Calculated properties

According to DFT (r2SCAN), CuBa2TeO6 [No. 139] has a calculated derivative of the smallest direct gap with respect to ln V of 2.67 eV, a d ln M/d ln V of -0.11 and a bulk modulus B of 112 GPa.

According to DFT (r2SCAN), Ga3LaBaO7 [No. 35] has a calculated derivative of the smallest direct gap with respect to ln V of -2.89 eV and a bulk modulus B of 105 GPa.

At the r2SCAN+rVV10 level, Ga2SiTe [I-42d] shows a calculated derivative of the smallest direct gap with respect to ln V of 1.69 eV and a bulk modulus B of 59.5 GPa.

At the r2SCAN+rVV10 level, In2ZnTe4 [No. 121] shows a calculated derivative of the smallest direct gap with respect to ln V of -1.62 eV and a bulk modulus B of 32.4 GPa.

According to r2SCAN+U, CaMn3(P2O7)2 [P21/c] has a calculated derivative of the smallest direct gap with respect to ln V of 0.29 eV, a d ln M/d ln V of 0.03 and a bulk modulus B of 89.6 GPa.

According to r2SCAN+U, CoCO3 [R-3c] has a calculated derivative of the smallest direct gap with respect to ln V of 0.51 eV, a d ln M/d ln V of 0.07 and a bulk modulus B of 128 GPa. When it is measured, the bulk modulus is 125 GPa (calcite structure, powder, 300 K, high-pressure energy-dispersive XRD).

At the DFT (r2SCAN) level, Al2GeO4(OH)2 [C2/c] shows a calculated derivative of the smallest direct gap with respect to ln V of -6.49 eV and a bulk modulus B of 125 GPa.

At the r2SCAN+rVV10 level, IrSbS4 [No. 12] shows a calculated derivative of the smallest direct gap with respect to ln V of 1.76 eV and a bulk modulus B of 26.6 GPa.